First-principles data

[hybrid DFT (HSE06)] La2Co8AlGa (Immm): volume = 16.7 Å³ per atom
[DFT (r2SCAN)] Ca2ZnWO6 (I4/m) (remark: doubtful): mean electron mass = 2.31 electron masses
[HSE06+D3(BJ)] HfSn2Te6 (P-3m1), -1% biaxial strain parallel to (0001): density of states within about 0.2 eV of the Fermi level = 0.203 states/eV per atom, energy relative to the unstrained cell = 1.627 meV/atom, mean in-plane stress, positive in tension = -0.805 GPa
[DFT (LDA)] MnS2 (R-3m): lowest optical phonon at the zone centre (negative if imaginary) = 262.7 cm⁻¹
[sX-LDA] AsTaO4 (Pnc2): computed band gap = 3.67 eV
[DFT (r2SCAN)] ordered W0.5Mo0.5O2 (Cmmm): energy of formation = -2.04 eV per atom
[PET-OMat-S (machine-learned potential)] Zr3Co6AlIn2 (Immm): bulk modulus = 143 GPa
[PET-OMAD-S (machine-learned potential)] MoAl7 (P2/m) (remark: without LO-TO splitting): top optical phonon = 354 cm⁻¹
[TASK] ErMnIr4 (F-43m), constrained to the ErMnCo4 lattice: net moment = 1.30 μB per atom
[DFT (PBEsol)] FeCo2In4 (I4/mmm) (remark: doubtful): elastic constant C13 = 82.98 GPa, elastic constant C33 = 174.2 GPa, elastic constant C44 = 76.10 GPa, largest spin moment on one atom = 1.638 μB, Poisson's ratio (Hill average) = 0.267, longitudinal speed of sound in a polycrystal = 4.635 km/s
[B3LYP] MgSnO2 (I4mm), +1% biaxial strain parallel to (100): computed band gap = 3.38 eV
[vdW-DF-cx] Cd2HgBe2S5 (R3m): computed band gap = 1.00 eV
[BEEF-vdW] Cs2Rb2AuBr3 (Cmmm) (remark: doubtful): hole mass (harmonic mean over directions) = 3.017 m_e
[DFT (r2SCAN)] BaSrPtCl (P2_1/m): volume = 30.9 Å³ per atom
[sX-LDA] NbZr3 (Pmm2): density of states within about 0.2 eV of the Fermi level = 0.972 states/eV per atom, mean Fermi velocity = 4.117 10⁵ m/s
[optB88-vdW] Au2NiIn (I4/mmm): density of states within about 0.2 eV of the Fermi level = 0.504 states/eV per atom, mean Fermi velocity = 7.697 10⁵ m/s
[PET-OMat-S (machine-learned potential)] Sr2Se3 (I41md), at 1 GPa (remark: without LO-TO splitting): top optical phonon = 226 cm⁻¹
[SOGGA11-X] MgSnO3 (P2_1/m), -1.5% biaxial strain parallel to (001): computed smallest direct gap = 5.291 eV
[HISS] Hf3P4 (R-3m) (remark: doubtful): density of states within about 0.2 eV of the Fermi level = 0.278 states/eV per atom
[GFN1-xTB (tight binding)] B7N6P (R3m): volume = 6.7 Å³ per atom
[PET-OMAD-S (machine-learned potential)] LiO (P-6m2), at 4 GPa: volume = 7.9 Å³ per atom [measured: LiO (P63/mmc) at ambient pressure: volume 8.47 Å³/atom (diffraction)]
[mBEEF] Y4AsBiSb2 (Cmmm): density of states within about 0.4 eV of the Fermi level = 0.138 states/eV per atom, energy of mixing from Y4AsSb3 and Y4AsBi3 in the Cmmm structure = -6.131 meV/atom
[DFT (LDA)] La2GaTe (R-3m): density of states within about 0.2 eV of the Fermi level = 0.742 states/eV per atom, mean Fermi velocity = 3.072 10⁵ m/s
[GFN1-xTB (tight binding)] InP (P4_2/mnm): volume = 28.3 Å³ per atom [measured: InP (F-43m): volume 25.03 Å³/atom (diffraction)]
[MACE-MPA-0 (machine-learned potential)] CaAg5 (F-43m): longitudinal speed of sound in a polycrystal = 3.446 km/s, transverse speed of sound in a polycrystal = 1.754 km/s, elastic Debye temperature = 212.8 K
[hybrid DFT (HSE06)] WVN (P3m1): energy of formation = -0.42 eV per atom
[Stillinger-Weber (force field)] CdHg4Se3Te2 (Imm2), +0.8% biaxial strain parallel to (001): volume = 30.5 Å³ per atom
[DFT (PBEsol)] K3P (P6_3/mmc) (remark: without LO-TO splitting): top optical phonon = 171 cm⁻¹
[PET-OMat-S (machine-learned potential)] Ba2IrO4 (I4/mmm), +2.4% shear strain between [100] and [001]: energy relative to the unstrained cell = 1.248 meV/atom, shear stress = 1.085 GPa
[OFR2] ZrSe (P6_3/mmc) (remark: doubtful): mean Fermi velocity = 3.749 10⁵ m/s
[GFN1-xTB (tight binding)] B3N2P (I-4m2): shear modulus (Hill average) = 231.2 GPa, Young's modulus (Hill average) = 542.7 GPa, elastic constant C11 = 621.2 GPa, elastic constant C12 = 54.82 GPa, elastic constant C13 = 151.3 GPa
[DFT (PBEsol)] chalcopyrite ZnGeAs2, -2% [100] uniaxial strain: lowest optical phonon at the zone centre (negative if imaginary) = 65.44 cm⁻¹